DFT results

Compound; Space group; Case; Theory; Result
orthorhombic DyOsB2; Pnma, orthorhombic; -; r²SCAN; enthalpy of formation -0.65 eV per atom
orthorhombic DyMgCo; Cmcm, orthorhombic; -; r²SCAN; "volumetric mass density 6.28 g/cm³; signed distance to the hull of all other phases (positive above) 0 meV per atom; Fermi-level density of states 0.44 per eV per atom"
orthorhombic CdAlSbTe; Pmn2_1, orthorhombic; -; r2SCAN+rVV10; cell volume per atom 31.6 A^3/atom
monoclinic YHf5N6; C2/m, monoclinic; -; r²SCAN; computed VBM–CBM gap 0.00 eV
alpha-zirconium sulfate; -; neutral zirconium vacancy; r²SCAN; ΔM_tot per vacancy 0.00 Bohr magnetons
Zr2Cr4Si5; Ibam; no spin; r²SCAN; computed VBM–CBM gap 0.00 eV
tetragonal Cu4Sn; I4/m, tetragonal; -; r²SCAN; computed VBM–CBM gap 0.00 eV
MgZnTi2O6; R3; -; a hybrid's calculation of manganese's light (HSE06 ΔSCF on r2SCAN+U's structure, scaled to measurement); photon energy of Mn(II) emission 1.71 eV